ZnHg₃MgTe₅ (space group Cm), iodine substitutional on tellurium (site 3 of 5), sublattice concentration 1/15 by DFT-HSE06 => theoretical maximum bandgap in the neighbourhood of the Fermi energy 0.358 eV, theoretical HOMO-LUMO gap 0.000 eV
wolframite-type ScTaO4 (space group P2/c), Se substituting for Sc, 1 in 4 by DD-r²SCANH (remark: doubtful) => theoretical maximum bandgap in the neighbourhood of the Fermi energy 2.817 eV
Al₃GaIn₄Sb₈ (space group Cm), germanium substitutional on aluminum (site 3 of 3), 16.7% Ge substitution by DFT-HSE06 => theoretical maximum bandgap in the neighbourhood of the Fermi energy 0.428 eV, theoretical HOMO-LUMO gap 0.000 eV
Si2CN4 (space group Aea2), Ir substituting for Si, 12.5% Ir by B1WC => theoretical maximum bandgap in the neighbourhood of the Fermi energy 1.612 eV, theoretical HOMO-LUMO gap 1.612 eV, cell spin magnetic moment 1 μB, max. atomic spin moment ms 0.512 μB
Pt₄S₃Se₅, indium substitutional on platinum (site 3 of 4) in a sheet, sublattice concentration 1/12 by DFT-HSE06 => theoretical maximum bandgap in the neighbourhood of the Fermi energy 1.827 eV, theoretical HOMO-LUMO gap 0.000 eV
Zn₂SnRb₂Te₄ (space group P-1), neutral tellurium vacancy defect (3-fold site), periodic cell with 27 atoms by DFT (LDA) => theoretical maximum bandgap in the neighbourhood of the Fermi energy 0.421 eV, theoretical HOMO-LUMO gap 0.421 eV
CsPS₃ (space group Immm) by revTPSS => theoretical maximum bandgap in the neighbourhood of the Fermi energy 2.139 eV, theoretical HOMO-LUMO gap 2.139 eV
Sc4HfTiO10 (space group Cm), neutral O vacancy (site 5 of 10), 48-atom cell by DFT-HSE06 => theoretical maximum bandgap in the neighbourhood of the Fermi energy 3.822 eV, theoretical HOMO-LUMO gap 1.064 eV
LaGaOSe2 (space group Pca21), neutral O vacancy, 40-atom cell by r²SCAN+D3(BJ) => theoretical maximum bandgap in the neighbourhood of the Fermi energy 0.906 eV, theoretical HOMO-LUMO gap 0.477 eV
Hf2Zr2SnS10 (space group P-1), neutral Sn-on-Zr antisite, 30-atom cell by optB88-vdW => theoretical maximum bandgap in the neighbourhood of the Fermi energy 0.625 eV, theoretical HOMO-LUMO gap 0.625 eV
Ag₂BaGeSe₄ (space group I222), bismuth substitutional on selenium, sublattice concentration 1/16 by DFT-HSE06 => theoretical maximum bandgap in the neighbourhood of the Fermi energy 0.744 eV, theoretical HOMO-LUMO gap 0.000 eV [measured: undoped Ag2BaGeSe4 (orthorhombic, I222): band gap 1.57 eV]
LaSF (space group P-6m2), selenium substitutional on fluorine, sublattice concentration 1/18 by DFT-PBEsol => theoretical maximum bandgap in the neighbourhood of the Fermi energy 0.717 eV, theoretical HOMO-LUMO gap 0.000 eV [measured: undoped LaSF (P4/nmm): band gap 2.71 eV (powder, diffuse reflectance)]
SrTa4O11 (space group P6322), Sb substituting for Ta (site 1 of 2), 1 in 8 by DSH => theoretical maximum bandgap in the neighbourhood of the Fermi energy 6.217 eV, theoretical HOMO-LUMO gap 6.217 eV
RuMg₂H₄ (space group Cmcm) by r²SCAN0 => theoretical maximum bandgap in the neighbourhood of the Fermi energy 2.497 eV, theoretical HOMO-LUMO gap 2.497 eV
Sn₄Pb₂Se₅Te (space group P3m1), indium substitutional on tin (site 2 of 4), sublattice concentration 1/12 by DFT (LDA) (remark: doubtful: the moment doesn't fit the electron count, so bands are partly filled on this k-mesh) => theoretical maximum bandgap in the neighbourhood of the Fermi energy 0.300 eV, theoretical HOMO-LUMO gap 0.000 eV
stannite-type ZnCu₂SiTe₄ by N12 => theoretical maximum bandgap in the neighbourhood of the Fermi energy 0.338 eV, theoretical HOMO-LUMO gap 0.338 eV [measured: band gap 1.47 eV (stannite, 300 K, direct)]
CuBaAs (space group P2₁3), neutral interstitial oxygen atom, periodic cell with 24 atoms by r²SCAN+D4 => theoretical maximum bandgap in the neighbourhood of the Fermi energy 0.660 eV, theoretical HOMO-LUMO gap 0.000 eV
orthorhombic CdP₂, tungsten substitutional on cadmium, sublattice concentration 1/8 by DFT-PBEsol => theoretical maximum bandgap in the neighbourhood of the Fermi energy 0.225 eV, theoretical HOMO-LUMO gap 0.225 eV [measured: undoped CdP2 (phase not stated): band gap 1.93 eV (approximate)]
PdRaO₃ (space group P6₃mc), neutral palladium vacancy defect, periodic cell with 30 atoms by HISS (remark: doubtful) => theoretical maximum bandgap in the neighbourhood of the Fermi energy 1.059 eV
CoIrTiSi (space group F-43m), magnesium substitutional on titanium, 12.5% Mg substitution by DFT-HSE06 (remark: not the ground state) => theoretical maximum bandgap in the neighbourhood of the Fermi energy 0.732 eV, theoretical HOMO-LUMO gap 0.000 eV, cell spin magnetic moment 14 μB, max. atomic spin moment ms 1.706 μB
BaHfN2 (space group P4/nmm) by optB88-vdW => theoretical maximum bandgap in the neighbourhood of the Fermi energy 1.251 eV, theoretical HOMO-LUMO gap 1.251 eV [measured: band gap 2.17 eV (polycrystal, optical absorption edge)]
PbLa₂I₂ (space group P-3m1), yttrium substitutional on lanthanum, sublattice concentration 1/14 by HSE06+D3(BJ) => theoretical maximum bandgap in the neighbourhood of the Fermi energy 0.325 eV, theoretical HOMO-LUMO gap 0.325 eV
15R-SiC (space group R3m), sulfur substitutional on carbon (site 2 of 5), sublattice concentration 1/35 by DFT-HSE06 => theoretical maximum bandgap in the neighbourhood of the Fermi energy 2.815 eV, theoretical HOMO-LUMO gap 0.000 eV [measured: undoped SiC (15R, R3m): band gap 3.0 eV (indirect)]
WAlO4 (space group C2/m), As substituting for O (site 3 of 3), 1 in 24 by DFT-HSE06 => theoretical maximum bandgap in the neighbourhood of the Fermi energy 0.982 eV, theoretical HOMO-LUMO gap 0.982 eV, cell spin magnetic moment 1 μB, max. atomic spin moment ms 0.227 μB
fergusonite YNbO4 (space group C2/c), Ge substituting for O (4-fold site), 1 in 16 by DFT-r2SCAN => theoretical maximum bandgap in the neighbourhood of the Fermi energy 1.963 eV, theoretical HOMO-LUMO gap 0.744 eV [measured: undoped YNbO4 (C2/c): optical gap 4.3 eV (luminescence excitation spectrum)]
Be₂H₄BNO₃F₂ (space group R3), tin substitutional on boron, sublattice concentration 1/4 by DFT (LDA) => theoretical maximum bandgap in the neighbourhood of the Fermi energy 3.821 eV, theoretical HOMO-LUMO gap 0.442 eV [measured: undoped Be2H4BNO3F2 (R32): optical gap 8.12 eV (UV absorption edge)]
ReLi₅N₄ (space group Pmmn), technetium substitutional on rhenium, sublattice concentration 1/4 by DD-r²SCANH => theoretical maximum bandgap in the neighbourhood of the Fermi energy 4.451 eV, theoretical HOMO-LUMO gap 4.451 eV
KRbCs₄Sb₂ (space group P-6m2), neutral antisite potassium on the rubidium sublattice, periodic cell with 32 atoms by DFT-HSE06 => theoretical maximum bandgap in the neighbourhood of the Fermi energy 0.674 eV, theoretical HOMO-LUMO gap 0.674 eV
Cd4Se3Te (space group Pm) by DD-r²SCANH => theoretical maximum bandgap in the neighbourhood of the Fermi energy 1.584 eV, theoretical HOMO-LUMO gap 1.584 eV
BeSe17 (space group P1) by rev-vdW-DF2 => theoretical maximum bandgap in the neighbourhood of the Fermi energy 0.359 eV, theoretical HOMO-LUMO gap 0.359 eV
CsKMgPb (space group P21/m) by DFT-r2SCAN => theoretical maximum bandgap in the neighbourhood of the Fermi energy 0.347 eV, theoretical HOMO-LUMO gap 0.347 eV
MgCd3Te4 (space group P-43m), Ga substituting for Cd, 1 in 12 by DFT-HSE06 => theoretical maximum bandgap in the neighbourhood of the Fermi energy 1.290 eV, max. atomic spin moment ms 0.155 μB